Computed values

1. TaCu2 (I4/mmm): hybrid DFT (HSE06) lowest Γ-point phonon frequency excluding acoustic modes (imaginary reported as negative) 139.3 1/cm
2. Al2PAs (P-4m2), ε_[001] = -1.2%, uniaxial: DFT (r2SCAN) cell parameter a 3.956 Å, unit cell dimension c 5.506 Å, calculated density 3.080 g/cc, average distance from each atom to its closest neighbor 2.397 Å, smallest first-neighbour distance of arsenic 2.437 Å, maximum distance from As to its first-shell neighbors 2.437 Å
3. TlMgCuS2 (P2/c), at 1.5 GPa: DFT (PBEsol) (remark: without LO-TO splitting) maximum zone-center phonon frequency (no LO-TO splitting) 410 1/cm
4. TiIr2Al (Fm-3m): hybrid DFT (HSE06) mean atomic volume 14.2 A^3/atom
5. Ti2Mn3Fe (R-3m): DFT (r2SCAN) (remark: doubtful) mean atomic volume 13.2 A^3/atom
6. cristobalite-type GeO2 (P4_12_12), (100) plane strained biaxially by -1%: DFT (r2SCAN) lowest Γ-point phonon frequency excluding acoustic modes (imaginary reported as negative) 72.33 1/cm, mean electronic dielectric constant ε∞ 2.805, orientationally averaged refractive index in the long-wavelength limit 1.675; vs expt.: unstrained GeO2 (P42/mnm): electronic permittivity 4.1 (in the basal plane); unstrained GeO2 (amorphous): refractive index 1.607 (at 589 nm)
7. KNa2Sb (Fm-3m): PBEsol+D3(BJ) B0 23 GPa
8. AgCuSi (F-43m): DFT (r2SCAN) average DOS within approximately ±0.2 eV of the Fermi level 0.366 states/eV per atom, Fermi velocity averaged over the Fermi surface 11.16 10⁵ m/s, free-carrier plasma energy averaged over all directions 8.786 eV, directionally averaged resistivity–mean free path product 7.306 10⁻¹⁶ Ω m²
9. CsLuTe2 (R-3m): PET-OMAD-S+D3(BJ) (machine-learned potential) modulus of rigidity (Hill average) 16.52 GPa, modulus of elasticity (Hill average) 42.24 GPa, c11 48.29 GPa, c12 15.33 GPa, c13 25.50 GPa, c33 64.23 GPa
10. VSnS2Se2 (P-3m1): optB86b-vdW+SOC total magnetic moment per atom 0.17 μB/atom
11. C15b HfNi5: DFT (PBEsol) mean atomic volume 11.9 A^3/atom
12. CaAu2 (Imma): optB88-vdW average DOS within approximately ±0.2 eV of the Fermi level 0.311 states/eV per atom
13. Zr2Ti2SnSb (I4mm), lattice fixed to that of Zr2Ti2BiSb: DFT (PBEsol) lowest Γ-point phonon frequency excluding acoustic modes (imaginary reported as negative) 88.43 1/cm
14. ScAsO4 (I4_1/a): hybrid DFT (HSE06) computed band gap Eg 5.67 eV
15. Mg5SSe4 (Immm): DFT (PBEsol) static dielectric constant κ 17.4
16. L10 VRh: revTPSS average DOS within approximately ±0.2 eV of the Fermi level 1.051 states/eV per atom, Fermi velocity averaged over the Fermi surface 4.517 10⁵ m/s
17. GaAl4PSb4 (R3m): MACE-MPA-0 (machine-learned potential) (remark: without LO-TO splitting) maximum zone-center phonon frequency (no LO-TO splitting) 384 1/cm
18. alpha-CdSO4: DFT (r2SCAN) mean atomic volume 12.2 A^3/atom; vs expt.: volume 12.12 Å³/atom (diffraction)
19. BaAu2GaGe (I-4m2), (110) plane strained biaxially by -0.75%: SevenNet-0 (machine-learned potential) (remark: without LO-TO splitting) maximum zone-center phonon frequency (no LO-TO splitting) 145 1/cm
20. TaNb2Se6H3 (Cm): SCAN+rVV10 computed minimum direct energy gap 1.935 eV
21. CaRu2GeAs (I4mm): hybrid DFT (HSE06) ΔHf -0.73 eV atom⁻¹
22. GeCu2O4 (C2/c), uniaxially strained by +2.4% along [100], zero transverse strain: MACE-MPA-0+D3(BJ) (machine-learned potential) energy relative to the unstrained structure 4.991 meV atom⁻¹, uniaxial stress (tension positive) 5.967 GPa
23. MgYZn2Ga (I-4m2): hybrid DFT (HSE06) lowest Γ-point phonon frequency excluding acoustic modes (imaginary reported as negative) 92.40 1/cm
24. HfPt2 (Cmcm): DFT (r2SCAN) calculated density 18.42 g/cc, average distance from each atom to its closest neighbor 2.752 Å, cell parameter a 8.678 Å, b lattice parameter 4.897 Å, unit cell dimension c 4.825 Å, mean distance d_avg of the 10 nearest atoms from the Hf site 2.838 Å